DFT results

crystal & space group & system & observed & method & remark & result \\
\hline
Co3Ni4Cu & P3m1 & - & - & EAM (force field) & - & G$_{Hill}$ 69.58 GPa; Young's modulus (Voigt–Reuss–Hill average) 182.7 GPa; elastic tensor component C$_{11}$ 279.6 GPa; elastic tensor component C$_{12}$ 139.3 GPa; elastic tensor component C$_{13}$ 86.99 GPa; elastic tensor component C$_{33}$ 280.5 GPa \\
Ga$_3$As$_3$H$_2$ & - & 2D slab & - & HSE06@PBE & - & calculated smallest valence-to-conduction band gap at the same k-point 1.524 eV \\
Pb$_2$SnSe$_3$ & I4/mmm & external pressure of 4 GPa & Pb2SnSe3 (alloy, Fm-3m): band gap = 0.1 eV (film, doped, 2 K, infrared Landau-level magneto-spectroscopy) & GGA-PBEsol & doubtful: the gap is so narrow that the bands may be crossed or inverted & calculated band-gap energy 0.05 eV \\
MoSSe & P-3m1 & ε_[0001] = +1.5%, uniaxial & - & GFN1-xTB (tight binding) & doubtful: it relaxed to a cell whose proportions differ from the given one's by over 8% & strain energy 0.878 meV atom⁻¹; uniaxial stress (+ tensile, − compressive) 0.937 GPa \\
ordered Sn$_{0.25}$Ge$_{0.75}$Te & C2/m & ε_[100] = -3.6%, uniaxial & - & MACE-MPA-0 (machine-learned potential) & - & strain energy 4.651 meV atom⁻¹; uniaxial stress (+ tensile, − compressive) -1.413 GPa \\
BeCd$_3$S$_2$Se$_2$ & P3m1 & +1% (11-20) biaxial strain, out-of-plane dimension fixed & - & GGA-PBEsol & - & mean NN distance 2.420 Å; shortest bond length from S to its first coordination sphere 2.084 Å; longest S bond length in the first coordination shell 2.528 Å \\
Mo3ReS4Se4 & P3m1, #156 & at p = 1 GPa & - & PBE+D3(BJ) & - & relative volume change -1.796 % \\
InBP$_2$ & P-4m2 & - & - & PET-OMat-S (machine-learned potential) & without LO-TO splitting & ω$_{max}$(Γ) 618 cm-1 \\